First-principles data

* Y₃In₂N₅ (No. 166): PET-OMat-S (machine-learned potential) elastic constant C44 86.12 GPa
* ZnO: GGA-PBEsol computed band gap 0.68 eV; vs experiment: band gap = 3.4 eV (wurtzite, 300 K)
* Co6ZrSiGe5 (P6mm): PET-OMat-S (machine-learned potential) elastic constant C44 78.13 GPa, Poisson's ratio (Hill average) 0.263, longitudinal speed of sound in a polycrystal 6.096 km/s, transverse speed of sound in a polycrystal 3.458 km/s, elastic Debye temperature 485.8 K
* Pb₂HfZrO₆ (No. 225): AM05 (remark: doubtful: it includes the strain energy of another functional's geometry) energy of formation -2.44 eV/atom
* InAlSb₂ (No. 156), ε_[112̄0] = -0.75%, uniaxial: r²SCAN lattice constant a 4.487 Å, lattice constant c 7.410 Å, density 4.978 g/cm³, mean distance to the nearest neighbour 2.716 Å, shortest distance from Sb to its first shell of neighbours 2.680 Å, longest distance from Sb to its first shell of neighbours 2.838 Å
* HgCdSTe (No. 160), at a pressure of 1 GPa: RPBE volume 31.8 Å³/atom
* Sn₂S₃Se (No. 46), under biaxial strain of +1% in the (001) plane, other dimensions fixed: PET-OMat-S (machine-learned potential) energy relative to the unstrained cell 1.287 meV/atom, mean in-plane stress, positive in tension 0.804 GPa
* NbMoSe₄ (No. 8), ε_[100] = +0.75%, uniaxial: rev-vdW-DF2 density of states within about 0.2 eV of the Fermi level 0.625 states/eV per atom, energy relative to the unstrained cell 0.132 meV/atom, uniaxial stress, positive in tension 0.374 GPa
* Sb₃Al₄P₄As₃ (No. 160): r2SCAN+D3(BJ) energy of formation -0.21 eV/atom
* In₂AlAs₂Sb (No. 44), ε_[001] = +1.2%, uniaxial: LDA volume 27.5 Å³/atom
* Cu₂InGaO₄ (No. 164): WC volume 12.4 Å³/atom
* ZrTiN2 (P-6m2): LDA volume 10.3 Å³/atom
* Mg₂TiSiO₆ (No. 146), biaxial ε∥ = -1.6%, (101̄0) plane: rigid-ion Morse (force field) energy relative to the unstrained cell 5.347 meV/atom, mean in-plane stress, positive in tension -5.552 GPa
* InGaN₂ (No. 115), biaxial ε∥ = +1%, (001) plane: GGA-PBEsol (remark: without LO-TO splitting) top optical phonon 601 cm-1
* WTiCSi (No. 160): GGA-PBEsol density of states within about 0.2 eV of the Fermi level 0.737 states/eV per atom, mean Fermi velocity 3.947 10⁵ m/s
* AlGaP₂ (No. 156): PET-MAD-S 1.6 (machine-learned potential) volume 20.4 Å³/atom
* β-Ge₃N₄ (No. 176), ε_[11̄00] = +2.25%, uniaxial: LDA energy relative to the unstrained cell 3.912 meV/atom, uniaxial stress, positive in tension 4.734 GPa
* Cd3SeTe2 (P3m1), at 3 GPa: GGA-PBEsol computed band gap 0.36 eV
* Fe (Fm-3m): GGA-PBE (remark: doubtful) elastic constant C44 239.8 GPa, Poisson's ratio (Hill average) 0.253, longitudinal speed of sound in a polycrystal 7.526 km/s, transverse speed of sound in a polycrystal 4.330 km/s, elastic Debye temperature 659.6 K; vs experiment: Fe (Im-3m): longitudinal speed of sound = 5.85 km/s (polycrystal, 293 K), Debye temperature = 453 K (calorimetric, fitted to heat capacity curve); Fe (phase not stated): transverse speed of sound = 3240 m/s (Armco iron (commercially pure)); Fe (α, Im-3m): Poisson's ratio = 0.29 (298 K)
* BiSb₃Se₄Te₂ (No. 6): GW (G0W0 from PBEsol) computed smallest direct gap 0.441 eV
* MgHfO₃ (No. 155): MACE-MPA-0+D3(BJ) (machine-learned potential) elastic constant C44 79.08 GPa, Poisson's ratio (Hill average) 0.288, longitudinal speed of sound in a polycrystal 6.010 km/s, transverse speed of sound in a polycrystal 3.281 km/s, elastic Debye temperature 482.4 K
* KScMo2O8 (P-3m1), at 1.5 GPa: GGA-PBE volume 17.4 Å³/atom
* CoRh (No. 187): GGA-PBEsol energy of formation 0.07 eV/atom
* rhombohedral Al₄C₃, +3% [0001] uniaxial strain, lateral dimensions fixed: GGA-PBEsol energy relative to the unstrained cell 11.12 meV/atom, uniaxial stress, positive in tension 10.01 GPa
* Ruddlesden-Popper Sr₂HfO₄, at a pressure of 4 GPa: HSE06@PBE computed smallest direct gap 5.674 eV
* Sc₂AlN₃ (No. 71): PET-MAD-S 1.6 (machine-learned potential) shear modulus (Hill average) 168.6 GPa, Young's modulus (Hill average) 399.6 GPa, Poisson's ratio (Hill average) 0.185, longitudinal speed of sound in a polycrystal 10.13 km/s, transverse speed of sound in a polycrystal 6.299 km/s, elastic Debye temperature 948.5 K
* In₂GaScN₄ (No. 82): SevenNet-l3i5 (machine-learned potential) volume 14.5 Å³/atom
* Nb₅Te₄ (No. 87): LDA density of states within about 0.2 eV of the Fermi level 0.639 states/eV per atom
* MoAu7 (Im-3m): GGA-PBEsol density of states within about 0.2 eV of the Fermi level 0.507 states/eV per atom, spin polarisation near the Fermi level 10.64 %, largest spin moment on one atom 2.482 μB
* B1 LaN: LAK computed band gap 0.53 eV
* AlCu (No. 187): GGA-PBEsol volume 13.3 Å³/atom; vs experiment: AlCu (C2/m): volume = 14.03 Å³/atom (diffraction)
* Cu2GaAlO4 (P-3m1): GW (G0W0 from PBE) computed band gap 2.59 eV; vs experiment: CuAl0.5Ga0.5O2 (alloy, R-3m): band gap = 2.84 eV (optical absorption)